First-principles data

tetragonal NaInS₂ (No. 122); r²SCAN+rVV10; volume: 25.7 Å³ per atom [expt.: NaInS2 (R-3m): volume = 20.76 Å³/atom (diffraction)]
Ca2HgTl (Amm2); r²SCAN; volume: 28.8 Å³ per atom
tetragonal LaCu₂Ga₂ (No. 139); r²SCAN; volume: 18.4 Å³ per atom
PdCd2In (P63/mmc); r²SCAN; volume: 20.2 Å³ per atom
tetragonal CuAl₃Sb₂Te₂ (No. 115); HSE; volume: 28.5 Å³ per atom
tetragonal Sc₂OsPb (No. 123); r²SCAN+rVV10; volume: 20.4 Å³ per atom
monoclinic Gd₂W₄O₁₅ (No. 14); r²SCAN; volume: 16.3 Å³ per atom
CdZn2Te3 (Cc); r²SCAN; volume: 30.6 Å³ per atom